Calculated properties

* Ti3Pb (No. 63): HSE06 cell volume per atom 18.2 Å³ per atom
* TePI (No. 156): vdW-DF3-opt1 cell volume per atom 29.1 Å³ per atom
* Pb2SnSTe2 (No. 156), at 6 GPa: CHGNet 0.3.0 (machine-learned potential) cell volume per atom 28.0 Å³ per atom
* YGaO2S (No. 99): WC cell volume per atom 15.5 Å³ per atom
* CdGePBi (I212121): LDA cell volume per atom 26.6 Å³ per atom
* SrBeSbH (No. 156): PET-OMAD-S (machine-learned potential) cell volume per atom 18.4 Å³ per atom
* RaSnF6 (R-3), at 12 GPa: PET-MAD-S 1.6 (machine-learned potential) cell volume per atom 13.0 Å³ per atom
* Sb2Se (No. 129): rVV10 cell volume per atom 29.5 Å³ per atom
* Ga2PSb (No. 122): PBEsol cell volume per atom 23.9 Å³ per atom
* NaBiHf2O6 (No. 44), -2% axial strain in the [001] direction: HISS+SOC cell volume per atom 13.0 Å³ per atom
* Ti2WC2Si (No. 187): PET-MAD-S 1.6 (machine-learned potential) cell volume per atom 11.9 Å³ per atom
* K3O4F (No. 139): HSE06 cell volume per atom 17.7 Å³ per atom
* Ta4Au (No. 69), biaxial ε_∥ = -3%, (010) plane: PBEsol cell volume per atom 17.0 Å³ per atom
* Zn2TeCl2 (No. 12): r²SCAN+D3(BJ) cell volume per atom 23.8 Å³ per atom
* Y6WO12 (No. 148), biaxial ε_∥ = -3%, (11-20) plane: PET-MAD-S 1.6 (machine-learned potential) cell volume per atom 13.1 Å³ per atom [measured: unstrained Y6WO12 (R-3): volume 13.45 Å³/atom (diffraction)]
* LaNbO4 (No. 36): MACE-MPA-0 (machine-learned potential) cell volume per atom 14.2 Å³ per atom [measured: LaNbO4 (C2/c): volume 13.85 Å³/atom (diffraction)]
* Na2SiSeO6 (No. 146): r²SCAN-L cell volume per atom 10.6 Å³ per atom
* Nb2Ni3Co (No. 166): LDA cell volume per atom 12.1 Å³ per atom
* HfZrNiSi3 (No. 38): PBEsol cell volume per atom 15.8 Å³ per atom
* tetragonal LaSeF: r2SCAN cell volume per atom 20.6 Å³ per atom
* Pb5STe4 (No. 160): HSE06 cell volume per atom 43.7 Å³ per atom
* CaZnGa2Al (F222): PET-MAD-S 1.6 (machine-learned potential) cell volume per atom 19.1 Å³ per atom
* Nb2Pt (I4/mcm), at 3 GPa: r2SCAN cell volume per atom 17.5 Å³ per atom
* Ba2GeO4 (I4/mmm): HISS cell volume per atom 14.5 Å³ per atom